First-principles data

Sr$_{6}$GaN$_{5}$ (space group P6$_{3}$/mcm) by HSE06 => lattice thermal conductivity in its best direction at 300 K by the Boltzmann equation in HSE06 4.23 W/(m K)
TaTe$_{2}$ (space group P6$_{3}$/mmc), wavelength: 633, thickness: 10 by r2SCAN, from the optical spectrum => plasma energy of the free electrons 2.82 eV [expt.: TaTe2 (C2/m): plasma energy 2.83 eV (in the basal plane, 300 K, ab-plane reflectance)]